First-principles data

Crystal, Space group, Theory, Remark, Result, measured
tetragonal barium acetylide, -, HSE06+D3, -, theoretical smallest direct gap 3.36 eV, -
spinel cadmium dichromium tetraoxide, "Fd3̄m, No. 227", optB86b-vdW, -, ΔE_f -1.88 eV atom⁻¹, -
CsCl-type AgLa, "Pm3̄m, No. 221", rev-vdW-DF2, -, lattice parameter a 3.788 Å, a = 3.76 Å (diffraction)
TiCu₂Rb₂S₄, "P4₂/mcm, No. 132", HSE06+D3, -, theoretical smallest direct gap 3.00 eV, -
post-perovskite calcium iridate, -, vdW-DF3-opt2, -, ΔE_f -1.91 eV atom⁻¹, -
B1 barium monoxide, -, AM05, -, K_0 73 GPa, "bulk modulus = 72 GPa (rock salt, 280 K, adiabatic, Hill average of single-crystal constants, ultrasonic pulse)"
ZnNa₂Ge₂S₆, "Cc, No. 9", vdW-DF-cx, -, ΔE_f -0.74 eV atom⁻¹, -
Tl2Cd2(SO4)3, P213, HSE06+D3, D3 may have made this false, lattice parameter a 10.503 Å, a = 10.385 Å (langbeinite)
lithium perchlorate, "Pnma, No. 62", r²SCAN, -, V/N 11.8 Å³ per atom, "volume = 11.91 Å³/atom (173 K, diffraction)"
ferroelectric sodium nitrite, -, LAK, without LO-TO splitting, maximum zone-center phonon frequency (no LO-TO splitting) 1365 cm⁻¹, "highest zone-centre phonon = 1320 cm⁻¹ (ferroelectric, 298 K, A1 internal mode nu1, only TO modes listed)"
In₂Li₂SiSe₆, "Cc, No. 9", vdW-DF2, -, V/N 28.1 Å³ per atom, "volume = 25.07 Å³/atom (296 K, diffraction)"
cadmium orthosilicate, "Fddd, No. 70", "r²SCAN, Reuss's bound, as under hydrostatic pressure", -, K_0 123 GPa, "bulk modulus = 119.5 GPa (thenardite structure, high-pressure structure refinement)"
L21 AlHfNi₂, -, vdW-DF2, -, net magnetic moment μ 0.00 μB per atom, -
CsCl-type IrLu, -, GGA-PBEsol, -, ΔE_f -0.86 eV atom⁻¹, "formation enthalpy = -171 kJ/mol (298 K, high temperature calorimetry)"
WCaSr₂O₆, "P2₁/c, No. 14", HSE, -, theoretical smallest direct gap 4.74 eV, "band gap = 3.51 eV (double perovskite, powder, optical gap quoted from earlier work)"
BiVO₈Se₂, "P2₁/c, No. 14", HSEsol, -, theoretical band gap 3.56 eV, -
rock-salt CrN, Fm-3m, r²SCAN, -, V/N 8.9 Å³ per atom, volume = 8.92 Å³/atom (diffraction)
delafossite palladium cobalt oxide, "R3̄m, No. 166", r²SCAN+U, -, ΔE_f -1.00 eV atom⁻¹, -
bertrandite Be₄Si₂O₉H₂, -, SCAN, -, V/N 8.8 Å³ per atom, volume = 8.94 Å³/atom (diffraction)
TiAu2, I4/mmm, optB86b-vdW, -, ΔE_f -0.47 eV atom⁻¹, -
fcc Ir, Fm-3m, r²SCAN+D4, -, net magnetic moment μ 0.00 μB per atom, -
GdFeO3-type TiYO₃, -, HSE06+D3, -, ΔE_f -3.51 eV atom⁻¹, -
InZr₂C MAX phase, -, vdW-DF2, -, elastic stiffness c33 187 GPa; elastic stiffness c44 60.7 GPa; elastic stiffness c66 81.3 GPa, -
ThMn12-type titanium dodecaberyllide, -, vdW-DF-cx, -, lattice parameter a 7.333 Å; lattice constant c 4.166 Å, "a = 7.35, c = 4.19 Å (powder diffraction)"
GdFeO3, Pnma, PBE+U, without LO-TO splitting, maximum zone-center phonon frequency (no LO-TO splitting) 596 cm⁻¹, "highest zone-centre phonon = 640.5 cm⁻¹ (powder, 80 K, Raman)"
A15 Ti3Ir, Pm-3n, SCAN, -, lattice parameter a 4.978 Å, a = 5.01 Å (A15)
zincblende indium(III) phosphide, -, r²SCAN+rVV10, -, frequency of the highest optical mode at Γ with LO–TO splitting 342 cm⁻¹; zone-centre longitudinal optic mode frequency 342 cm⁻¹, zone-centre LO phonon = 345 cm⁻¹ (bulk reference value)
CaC2-type lutetium dicarbide, -, r²SCAN, -, atomization energy per atom 6.81 eV atom⁻¹, -
lutetium(III) oxide, "Ia3̄, No. 206", revPBE+D3, -, K_0 151 GPa, bulk modulus = 139 GPa (293 K)
D022 Pt₃V, "I4/mmm, No. 139", GGA-PBEsol, in its own antiferromagnetic order, net magnetic moment μ 0.00 μB per atom, "saturation moment per atom = 0.025 μB (4.2 K, high-field magnetization to 150 kOe)"
rhombohedral samarium metal, -, PBE+D3, -, V/N 32.2 Å³ per atom, volume = 33.12 Å³/atom (diffraction)
alpha-nickel monosulfide, -, rev-vdW-DF2, -, spin moment at the Ni site 0.00 μB, "ordered moment = 1.7 μB (NiAs type, for Ni, low-temperature phase, approximate)"